DFT results

When D03-ordered Fe3Al is calculated with GGA-PBE, the a is 5.738 angstrom, the theoretical density is 6.839 g cm⁻³ and the average nearest-neighbour interatomic distance is 2.485 angstrom. Experiment gives it a = 5.78 Å (face-centred cubic) and a density of 6.7 g/cm³. We ran GGA-PBEsol on ZnGeN2 (R3m) (ε_[0001] = -2%, uniaxial) and found that its a is 3.197 angstrom, its lattice parameter c is 15.44 angstrom, its theoretical density is 6.050 g cm⁻³, its average nearest-neighbour interatomic distance is 1.868 angstrom, its maximum distance from N to its first-shell neighbors is 2.049 angstrom and its average strain perpendicular to the loading direction is 0.445 %. We ran PBE+D3(BJ) on Sn2SSe3 (P3m1) and found that its a is 3.793 angstrom, its lattice parameter c is 11.89 angstrom, its theoretical density is 5.678 g cm⁻³ and its average nearest-neighbour interatomic distance is 2.683 angstrom. We ran GGA-PBEsol on Cs3CeBr6 (Fm-3m) (at 1.5 GPa) and found that its a is 12.03 angstrom, its theoretical density is 3.884 g cm⁻³ and its average nearest-neighbour interatomic distance is 3.143 angstrom. We ran GGA-PBEsol on Al2AsSb (Cm) ((100) biaxial strain, ε = -0.8%) and found that its a is 21.84 angstrom, its unit-cell parameter b is 4.159 angstrom, its lattice parameter c is 7.195 angstrom, its theoretical density is 4.045 g cm⁻³, its average nearest-neighbour interatomic distance is 2.520 angstrom and its shortest Sb–X distance (X in the first shell) is 2.593 angstrom. When MgHfSi2O7 (C2) (ε_[010] = +1.5%, uniaxial) is calculated with GGA-PBE, the a is 6.544 angstrom, the unit-cell parameter b is 8.620 angstrom, the lattice parameter c is 4.733 angstrom, the theoretical density is 4.753 g cm⁻³, the average nearest-neighbour interatomic distance is 1.720 angstrom and the shortest Hf–X distance (X in the first shell) is 2.050 angstrom. When WSSe (Pm) (-2.4% biaxial strain in the (001) plane) is calculated with PBE+D3(BJ), the a is 5.431 angstrom, the unit-cell parameter b is 3.138 angstrom, the lattice parameter c is 12.62 angstrom, the theoretical density is 9.102 g cm⁻³, the average nearest-neighbour interatomic distance is 2.436 angstrom and the shortest S–X distance (X in the first shell) is 2.389 angstrom. We ran r2SCAN meta-GGA on TaN (P63/mmc) ((11-20) biaxial strain, ε = -1%) and found that its a is 2.935 angstrom, its lattice parameter c is 5.588 angstrom, its theoretical density is 15.41 g cm⁻³, its average nearest-neighbour interatomic distance is 2.193 angstrom, its shortest N–X distance (X in the first shell) is 2.193 angstrom and its maximum distance from N to its first-shell neighbors is 2.206 angstrom. Measurements on unstrained TaN (P63/mmc) find a = 3.048, c = 4.918 Å (diffraction). Measurements on unstrained TaN (ε, hexagonal, P-62m) find a density of 14.3 g/cm³. We ran GGA-PBE on K5LiS6 (Amm2) and found that its a is 5.819 angstrom, its unit-cell parameter b is 14.92 angstrom, its lattice parameter c is 8.315 angstrom, its theoretical density is 1.816 g cm⁻³ and its average nearest-neighbour interatomic distance is 2.598 angstrom. We ran GGA-PBEsol on InPS4 (I-4) (ε_[001] = +1.5%, uniaxial) and found that its a is 5.602 angstrom, its lattice parameter c is 9.091 angstrom, its theoretical density is 3.190 g cm⁻³, its average nearest-neighbour interatomic distance is 2.128 angstrom, its shortest P–X distance (X in the first shell) is 2.056 angstrom and its maximum distance from P to its first-shell neighbors is 2.056 angstrom. When unstrained InPS4 (I-4) is measured, a = 5.6, c = 9.02 Å (structure determination). When unstrained InPS4 (tetragonal, I-4) is measured, the density is 3.177 g/cm³ (calculated from X-ray cell). When NaSrIn3P4 (P-43m) is calculated with GGA-PBEsol, the a is 6.259 angstrom, the theoretical density is 3.921 g cm⁻³ and the average nearest-neighbour interatomic distance is 2.646 angstrom. When LaYS3 (P3m1) (+0.5% uniaxial strain along [11-20]) is calculated with GGA-PBEsol, the a is 4.484 angstrom, the lattice parameter c is 6.868 angstrom, the theoretical density is 4.479 g cm⁻³, the average nearest-neighbour interatomic distance is 2.759 angstrom, the shortest Y–X distance (X in the first shell) is 2.664 angstrom and the maximum distance from Y to its first-shell neighbors is 2.671 angstrom. We ran PBE+U on Gd2Zr2Co4Ge7 (I4/mmm) and found that its a is 13.55 angstrom and its lattice parameter c is 5.339 angstrom. We ran r2SCAN meta-GGA on BaSrTi2O6 (P4/mmm) (-1.5% biaxial strain in the (110) plane) and found that its a is 3.945 angstrom, its lattice parameter c is 7.791 angstrom, its theoretical density is 5.710 g cm⁻³, its average nearest-neighbour interatomic distance is 2.110 angstrom, its shortest O–X distance (X in the first shell) is 1.914 angstrom and its maximum distance from O to its first-shell neighbors is 1.982 angstrom. When VOCl (Pmmn) ((001) biaxial strain, ε = -0.8%) is calculated with r²SCAN+D3(BJ), the a is 3.294 angstrom, the unit-cell parameter b is 3.720 angstrom, the lattice parameter c is 7.922 angstrom, the theoretical density is 3.503 g cm⁻³, the average nearest-neighbour interatomic distance is 2.090 angstrom and the shortest Cl–X distance (X in the first shell) is 2.364 angstrom. As measured, VOCl (Pmmn) has a = 3.295 Å (powder X-ray Rietveld refinement, on the paper's own axes). As measured, unstrained VOCl (FeOCl type, Pmmn) has a density of 3.44 g/cm³ (293 K, pycnometry). We ran GGA-PBEsol on wurtzite ZnS (P63mc) (-2.4% biaxial strain in the (0001) plane) and found that its a is 3.693 angstrom, its lattice parameter c is 6.306 angstrom, its theoretical density is 4.346 g cm⁻³, its average nearest-neighbour interatomic distance is 2.293 angstrom, its shortest Zn–X distance (X in the first shell) is 2.293 angstrom and its maximum distance from Zn to its first-shell neighbors is 2.310 angstrom. In experiments on unstrained ZnS (wurtzite 2H, P63mc), the density is 4.09 g/cm³ (X-ray density). In experiments on unstrained ZnS (wurtzite, P63mc), a = 3.82, c = 6.26 Å (300 K).